Crystal	Space group	Case	Functional	Remark	Result	measured
wurtzite-derived Mg2PN3	-	ε_biax = +2% in the (100) plane	GGA-PBEsol	-	minimum optical phonon frequency ω_min at the Γ point (imaginary modes negative) 220.1 1/cm; mean κ_lat (T = 300 K) 23.89 W/m·K; average κ_L at 300 K (isotopically pure) 24.45 W/m·K	-
SnCl3Br	Pmn21	at 1.5 GPa	r²SCAN+D3(BJ)	-	minimum optical phonon frequency ω_min at the Γ point (imaginary modes negative) 38.92 1/cm	-
Zr3WSi2	Fmm2	-	HSE12s	-	electronic density of states near the Fermi level (within about 0.2 eV) 0.514 states/eV per atom	-
Ba4SiP	P4/mmm, tetragonal	-	HSE06 hybrid DFT	-	E_f -0.65 eV/atom	-
HfZrS3Te	P3m1, trigonal	ε_biax = -0.75% in the (0001) plane	HSE06+D3(BJ)	-	theoretical energy band gap 0.00 eV	-
Ga2Se2Te	R-3m, rhombohedral	ε_biax = +1% in the (0001) plane	DFT-LDA	-	average volume per atom 22.5 Å³ per atom	unstrained Ga2Se2Te (I41md): volume = 28.26 Å³/atom (diffraction)
LaYCu2S4	P-3m1, trigonal	ε_biax = +1.5% in the (11-20) plane	GGA-PBEsol	without LO-TO splitting	maximum zone-center phonon frequency (no LO-TO splitting) 426 1/cm	-
Ti2VC2Si	P-6m2, hexagonal	-	r2SCAN meta-GGA	-	electronic density of states near the Fermi level (within about 0.4 eV) 0.399 states/eV per atom	-
Sc2YN3	Cmcm	-	r2SCAN meta-GGA	without LO-TO splitting	maximum zone-center phonon frequency (no LO-TO splitting) 595 1/cm	-
Na2SrPbBr6	R3, rhombohedral	-	r2SCAN meta-GGA	without LO-TO splitting	maximum zone-center phonon frequency (no LO-TO splitting) 156 1/cm	-
CsKLi2Te2	P4mm, tetragonal	-	r2SCAN meta-GGA	-	average volume per atom 33.7 Å³ per atom	-
K3PS3	R3m, rhombohedral	-	MS0	-	theoretical energy band gap 3.47 eV	-
Zn4SeS2Te	I-4, tetragonal	-	r2SCAN meta-GGA	-	ε(0) 9.6	-
Ru4Zn3NiP4	P-43m, cubic	-	DFT-LDA	doubtful: it includes the strain energy of another functional's geometry	E_f -0.21 eV/atom	-
CuAlSnSe4	I-4, tetragonal	ε_biax = -1% in the (001) plane	HSE06 hybrid DFT	-	ε_⊥ (normal to the (001) plane) 0.940 %	-
Sc4S3O3	C2, monoclinic	-	HSE06 hybrid DFT	-	theoretical energy band gap 3.26 eV	-
KCaCoH6	F-43m, cubic	-	LAK	-	average volume per atom 11.0 Å³ per atom	-
delafossite PdCoO2	R-3m, rhombohedral	-	GGA-PBEsol	doubtful: two programs disagree under PBEsol	Drude plasma energy ħω_p along the c axis 0.337 eV; ρλ along the c-axis 1956 10⁻¹⁶ Ω m²	plasma energy = 0.285 eV (along c, at room temperature, from a fit to reflectance spectra, on a single crystal)
KBaBi	F-43m, cubic	-	r2SCAN meta-GGA	-	minimum optical phonon frequency ω_min at the Γ point (imaginary modes negative) 80.41 1/cm; mean κ_lat (T = 300 K) 2.830 W/m·K; average κ_L at 300 K (isotopically pure) 2.835 W/m·K	-
Zn5Ag	P4/mmm, tetragonal	lattice fixed to that of Au5Ag	r2SCAN meta-GGA	-	ρλ along the c-axis 8.668 10⁻¹⁶ Ω m²	-
NiAs-type IrSb	-	+3.6% uniaxial deformation along [1-100]	vdW-DF3-opt2	-	average volume per atom 19.9 Å³ per atom	-
Si5Ge3	P1	-	PET-OMat-S (machine-learned potential)	-	E_f 0.17 eV/atom	-
MoAl	Cm, monoclinic	-	r2SCAN meta-GGA	-	E_f -0.16 eV/atom	-
H2InCl5	P1, triclinic	lattice fixed to that of H2GaCl5	PET-OMAD-S+D3(BJ) (machine-learned potential)	without LO-TO splitting	maximum zone-center phonon frequency (no LO-TO splitting) 2512 1/cm	-
PdSn	Cmcm, orthorhombic	-	BEEF-vdW	-	average volume per atom 20.1 Å³ per atom	PdSn (Pnma): volume = 18.74 Å³/atom (diffraction)
Pd4AuCu	P4/mmm, tetragonal	-	vdW-DF2	-	electronic density of states near the Fermi level (within about 0.2 eV) 1.275 states/eV per atom	-
InGaN2	R-3m, rhombohedral	-	GGA-PBEsol	without LO-TO splitting	maximum zone-center phonon frequency (no LO-TO splitting) 562 1/cm	-
KInC2O6	R-3, rhombohedral	ε_biax = -0.8% in the (0001) plane	evGW0@r²SCAN	-	theoretical energy band gap 6.87 eV	-
RbKCaSnO4	P2/m, monoclinic	-	r2SCAN meta-GGA	-	E_f -2.12 eV/atom	-
PbSn2S2Se	Cmc21, orthorhombic	-	GGA-PBEsol	-	average volume per atom 25.9 Å³ per atom	-
rhombohedral Sb2Te3	R-3m	+2.4% shear strain between [1-100] and [11-20]	WC	doubtful: the gap is so narrow that the bands may be crossed or inverted	theoretical E_g^dir 0.053 eV	-
BaSb2Te4	R-3m, rhombohedral	-	r²SCAN+rVV10	-	electron effective mass 0.16 m0	-